Computed values

* Ti4NbIn5 [P4/mmm]: r²SCAN volume 19.2 Å³ per atom
* monoclinic Sc3PaS6 [P2_1/m]: r²SCAN volume 20.4 Å³ per atom
* tetragonal MgCu2Zn [P4/mmm]: r²SCAN volume 13.8 Å³ per atom
* monoclinic Fr2(OH)Cl [P2_1/m]: r2SCAN+rVV10 volume 29.0 Å³ per atom
* rhombohedral Tl6WCl12 [R-3]: r2SCAN+rVV10 volume 29.8 Å³ per atom
* rhombohedral Y3NpS4 [R-3m]: r²SCAN volume 21.4 Å³ per atom
* cubic MnNiRhZn [F-43m]: r²SCAN volume 12.8 Å³ per atom
* Cs2RbFe(CN)6 [P21/c]: r²SCAN volume 22.6 Å³ per atom
* tetragonal La3As2O7Cl [P4_2/mnm]: r²SCAN volume 18.3 Å³ per atom
* triclinic Mo2Ni5Ir2 [P-1]: r²SCAN volume 12.5 Å³ per atom
* cubic Sc4Rh7Sb6 [Im-3m]: r²SCAN volume 18.4 Å³ per atom
* C2H6N6 [P21/c]: r2SCAN+rVV10 volume 8.1 Å³ per atom; vs measured: volume 8.79 Å³/atom (93 K, diffraction)